DFT results

B1 Cu1 O2 (I4̄2d, No. 122) by HSE => theoretical maximum gap around the Fermi energy 2.902 eV, theoretical energy of the lowest unoccupied state relative to the highest occupied state 2.902 eV
RbBrCl2 (P63/mmc), neutral Kr interstitial, 32-atom cell by GGA-PBEsol => theoretical maximum gap around the Fermi energy 2.427 eV, theoretical energy of the lowest unoccupied state relative to the highest occupied state 2.427 eV
Lu1 O8 Ta2 Y1 (C2, No. 5) by r2SCAN+rVV10 => theoretical maximum gap around the Fermi energy 4.562 eV, theoretical energy of the lowest unoccupied state relative to the highest occupied state 4.562 eV
Ga2 O1 Ti6 (Fm3̄m, No. 225) by HSE => theoretical maximum gap around the Fermi energy 0.322 eV, theoretical energy of the lowest unoccupied state relative to the highest occupied state 0.322 eV
Co1 Ge2 Ir1 V2 (Pm, No. 6), W(V) defect (site 2 of 8), 1 in 16 by optB88-vdW => theoretical maximum gap around the Fermi energy 0.437 eV, theoretical energy of the lowest unoccupied state relative to the highest occupied state 0.000 eV
Al1 As2 Ga4 P3 (R3m, No. 160), Si(Ga) defect (site 1 of 4), 1 in 16 by vdW-DF-cx => theoretical maximum gap around the Fermi energy 1.014 eV, theoretical energy of the lowest unoccupied state relative to the highest occupied state 0.000 eV
K1 Na2 O4 V1 (I4̄2m, No. 121), Cs(Na) defect, 1 in 8 by HSE => theoretical maximum gap around the Fermi energy 5.549 eV, theoretical energy of the lowest unoccupied state relative to the highest occupied state 5.549 eV
MnHgC4N4Se4 (I-4), B substituting for C, 1 in 8 by HSE (remark: doubtful: it relaxed to a cell whose proportions differ from the given one's by over 8%) => theoretical maximum gap around the Fermi energy 2.161 eV, theoretical energy of the lowest unoccupied state relative to the highest occupied state 2.161 eV, total spin moment per cell 9 μB, largest on-site spin moment 4.255 μB
Ca2 O7 Ta2 (Fd3̄m, No. 227) by evGW0@PBEsol => theoretical maximum gap around the Fermi energy 4.555 eV, theoretical energy of the lowest unoccupied state relative to the highest occupied state 4.555 eV
Ge1 N3 Sr3 (R3̄, No. 148), Sn(Ge) defect, 1 in 6 by BLYP => theoretical maximum gap around the Fermi energy 0.411 eV, theoretical energy of the lowest unoccupied state relative to the highest occupied state 0.410 eV
paratellurite (TeO₂) by DD-r2SCANH => theoretical maximum gap around the Fermi energy 4.798 eV, theoretical energy of the lowest unoccupied state relative to the highest occupied state 4.798 eV; vs experiment: optical gap = 3.75 eV (α)
rhombohedral Al₄C₃ (R3̄m, No. 166) by r2SCANh => theoretical maximum gap around the Fermi energy 2.260 eV, theoretical energy of the lowest unoccupied state relative to the highest occupied state 2.260 eV; vs experiment: band gap = 2.3 eV (single crystal, optical absorption)
As2 Ge2 Te5 (P3̄m1, No. 164) by HSE => theoretical maximum gap around the Fermi energy 0.535 eV, theoretical energy of the lowest unoccupied state relative to the highest occupied state 0.535 eV
Al1 P1 Se3 (C2/m, No. 12) by DD-r2SCANH => theoretical maximum gap around the Fermi energy 1.796 eV, theoretical energy of the lowest unoccupied state relative to the highest occupied state 1.796 eV
rhombohedral CrCl3 (R-3), Cd substituting for Cr, 1 in 8 by LDA => theoretical maximum gap around the Fermi energy 1.392 eV, theoretical energy of the lowest unoccupied state relative to the highest occupied state 0.000 eV; vs experiment: undoped CrCl3 (R-3): optical gap = 1.76 eV (single crystal, low-temperature absorbance)
H6 K1 Mg2 Rb1 (P4/mmm, No. 123) by DD-r2SCANH => theoretical maximum gap around the Fermi energy 4.783 eV, theoretical energy of the lowest unoccupied state relative to the highest occupied state 4.783 eV
Ag1 O3 V1 (P1, No. 1), Au(Ag) defect (site 2 of 4), 1 in 8 by HSE => theoretical maximum gap around the Fermi energy 2.508 eV, theoretical energy of the lowest unoccupied state relative to the highest occupied state 2.508 eV
alpha-Cu₃V₂O₈, Fe(V) defect, 1 in 4 by B3PW91 (remark: doubtful: the moment doesn't fit the electron count, so bands are partly filled on this k-mesh) => theoretical maximum gap around the Fermi energy 0.871 eV, theoretical energy of the lowest unoccupied state relative to the highest occupied state 0.000 eV, total spin moment per cell 2 μB, largest on-site spin moment 1.536 μB; vs experiment: undoped Cu3V2O8 (P-1): band gap = 2.18 eV (powder, diffuse reflectance)
O4 Rb2 Te1 (I4/mmm, No. 139), N(O) defect (next to 2 Te), 1 in 20 by r2SCAN+rVV10 => theoretical maximum gap around the Fermi energy 1.486 eV, theoretical energy of the lowest unoccupied state relative to the highest occupied state 1.486 eV
Cd1 Hg1 Mg2 Te4 (I4̄, No. 82), neutral Teᵢ defect, 32-atom cell by sX-LDA => theoretical maximum gap around the Fermi energy 0.897 eV, theoretical energy of the lowest unoccupied state relative to the highest occupied state 0.897 eV
Ge1 O4 Si1 (Pc, No. 7), neutral Si(Ge) defect, 24-atom cell by GGA-PBEsol => theoretical maximum gap around the Fermi energy 4.603 eV, theoretical energy of the lowest unoccupied state relative to the highest occupied state 4.603 eV
Cd3 Te5 Zn2 (I4̄m2, No. 119), neutral V(Cd) defect (site 1 of 2), 30-atom cell by r²SCAN => theoretical maximum gap around the Fermi energy 1.360 eV, theoretical energy of the lowest unoccupied state relative to the highest occupied state 0.000 eV; vs experiment: Zn0.40Cd0.60Te (alloy, F-43m): band gap = 1.84 eV (film, 4.5 K, exciton photoluminescence plus binding energy)
Bi2Se2ClI (P3m1), Te substituting for I, 1 in 4 by HSE06+D3(BJ) => theoretical maximum gap around the Fermi energy 0.777 eV, theoretical energy of the lowest unoccupied state relative to the highest occupied state 0.239 eV, total spin moment per cell 1 μB, largest on-site spin moment 0.283 μB
Br5 Cl1 Rb2 Zr1 (I4mm, No. 107), neutral V(Cl) defect, 36-atom cell by MS0 => theoretical maximum gap around the Fermi energy 2.905 eV, theoretical energy of the lowest unoccupied state relative to the highest occupied state 0.000 eV